Computed values

## trigonal Cs₂SnCl₆ [No. 164], point defect Snᵢ⁰, cell size N_atoms = 27
HSE06 results
calculated widest gap near the Fermi level: 2.802 eV
calculated gap between filled and empty levels: 2.802 eV
measured: undoped Cs2SnCl6 (vacancy-ordered double perovskite, Fm-3m): band gap = 3.9 eV

## Cu4Al3GaO8 [C2/m]
SevenNet-l3i5 (machine-learned potential) results
volume: 10.5 Å³/atom

## orthorhombic Ca₃Ag₂Zn [No. 65], (100) surface plane, 5.1 Å slab
r2SCAN results
remark: doubtful: it includes the strain energy of another functional's geometry
surface energy: 0.63 J/m2

## MoSi2-type OsAl₂, (001) surface plane, 8.3 Å slab
SevenNet-0 (machine-learned potential) results
surface energy: 1.14 J/m2

## ZnGePAs [Cc]
PET-MAD-S 1.6 (machine-learned potential) results
volume: 21.2 Å³/atom

## rhombohedral CaMg₂Co₉ [No. 166], point defect v_{Mg}⁰, cell size N_atoms = 36
r2SCAN results
density of states within about 0.4 eV of the Fermi level: 0.793 states/eV per atom
spin polarisation near the Fermi level: -66.01 %
net spin moment of the cell: 45.22 μB
largest spin moment on one atom: 1.937 μB

## monoclinic CoAlCl₆ [No. 5]
HSE06 results
calculated smallest direct gap: 3.543 eV
hole mass (harmonic mean over directions): 1.947 m_e

## triclinic ordered Sn₀.₇₅Ge₀.₂₅O [No. 1]
HSE06 results
remark: doubtful: it includes the strain energy of another functional's geometry
energy of mixing from GeO and SnO in the Pca21 structure: -6.661 meV/atom

## tetragonal HfSiO₄ [No. 141], point defect Pd_{Hf}, 1-in-8 replacement
DD-r2SCANH results
calculated widest gap near the Fermi level: 4.327 eV
calculated gap between filled and empty levels: 3.252 eV
measured: undoped HfSiO4 (amorphous): band gap = 6.0 eV

## Mg5In [C2/m], Al substituting for Mg (site 3 of 3), 1 in 45
mBEEF results
density of states within about 0.4 eV of the Fermi level: 0.386 states/eV per atom

## tetragonal Ti₄MoIr₃ [No. 139], point defect Ir_{Mo}⁰, cell size N_atoms = 32
PBEsol results
density of states within about 0.4 eV of the Fermi level: 0.848 states/eV per atom

## rhombohedral Ba₃W₂O₉ [No. 166], point defect Ca_{Ba} (site 1 of 2), 1-in-12 replacement
PBEsol results
substitution energy: 0.53 eV

## Li4ZnN2 [R-3m], neutral N vacancy, 28-atom cell
HSE06 results
calculated widest gap near the Fermi level: 1.093 eV
calculated gap between filled and empty levels: 0.000 eV

## ramsdellite-type TiO₂, point defect Ca_{Ti}, x_Ca = 25%
r2SCAN results
net spin moment of the cell: 2 μB
largest spin moment on one atom: 1.054 μB

## orthorhombic TiSe₅ [No. 63], point defect Te_{Se} (3-fold site), x_Te = 3.33%
HSE12s results
remark: doubtful: the k-points may have missed a band edge, or a crossing of bands
calculated gap between filled and empty levels: 0.032 eV

## orthorhombic Cu₂GeSe₃ [No. 44], (010) surface plane, 17.5 Å slab
r2SCAN results
density of states within about 0.2 eV of the Fermi level: 0.111 states/eV per atom

## ZrIrAl2 [Cmcm]
r2SCAN results
density of states within about 0.4 eV of the Fermi level: 0.473 states/eV per atom

## tetragonal AgAlTe₂ [No. 122], point defect Ti_{Al}, x_Ti = 10%
r2SCAN results
net spin moment of the cell: 1 μB
largest spin moment on one atom: 0.966 μB

## monoclinic MnSe₂O₅ [No. 15], (001) surface plane, 7.6 Å slab
HISS results
calculated band gap: 4.62 eV

## trigonal ordered PtS₀.₈SeTe₀.₂ [No. 156], point defect v_{Pt}⁰ (site 4 of 5), cell size N_atoms = 45
optB88-vdW results
density of states within about 0.4 eV of the Fermi level: 0.319 states/eV per atom

## 3R β-CuCNS, point defect Ge_{N}, 1-in-13 replacement
r2SCAN results
lattice constant a: 3.784 Å
lattice constant c: 16.57 Å
mean distance from the doped site to its nearest neighbour: 1.708 Å
change in volume per atom: 0.983 %

## hexagonal Nb₂GaN [No. 194], (101̄0) surface plane, 10.8 Å slab
r2SCAN results
work function: 4.08 eV

## rhombohedral V₃Cr₄ [No. 160], point defect Mn_{V} (site 1 of 3), 1-in-12 replacement
r2SCAN results
lattice constant a: 4.067 Å
lattice constant c: 17.48 Å
mean distance from the doped site to its 14 nearest neighbours: 2.640 Å
change in volume per atom: -0.822 %

## BaSrRu2O6 [I-42m], Sb substituting for Ru, 1 in 6
optB88-vdW results
density of states within about 0.4 eV of the Fermi level: 0.547 states/eV per atom
spin polarisation near the Fermi level: -6.34 %
net spin moment of the cell: 6.076 μB
largest spin moment on one atom: 0.958 μB

## monoclinic AgGaTe₂ [No. 14], (010) surface plane, 12.2 Å slab
HSE06 results
calculated smallest direct gap: 1.891 eV
measured: bulk AgGaTe2 (chalcopyrite, I-42d): band gap = 1.32 eV (direct)

## monoclinic Cs₂CaCd₂O₄ [No. 12], point defect F_{O} (6-fold site), 1-in-12 replacement
LDA results
remark: doubtful: it includes the strain energy of another functional's geometry
substitution energy: -0.92 eV

## monoclinic Y₄SiSbTe₂ [No. 10]
r2SCAN results
lattice constant a: 7.494 Å
lattice constant b: 4.301 Å
lattice constant c: 7.537 Å
β of the conventional cell: 109.2 °

## cubic Hf₃VN₄ [No. 221]
r2SCAN results
remark: not the ground state; doubtful: the cells may be in different spin or electronic states, so their differences needn't come from the stated change
energy of mixing from HfN and VN in the Fm-3m structure: -70.07 meV/atom

## tetragonal FeIr₅In₄ [No. 123], (110) surface plane, 8.5 Å slab
PBEsol results
surface energy: 1.71 J/m2

## MgPb4S2Se3 [R3m]
r2SCAN results
volume: 26.5 Å³/atom

## HfFe4Pt [F-43m], Ti substituting for Hf, 1 in 4
PET-OMat-S (machine-learned potential) results
substitution energy: 0.26 eV

## EuCd2Sb2 [P-3m1], (0001) surface, 14.9 Å film
r2SCAN results
calculated band gap: 0.00 eV
measured: bulk EuCd2Sb2 (P-3m1): band gap = 0.52 eV (4 K, infrared transmission edge)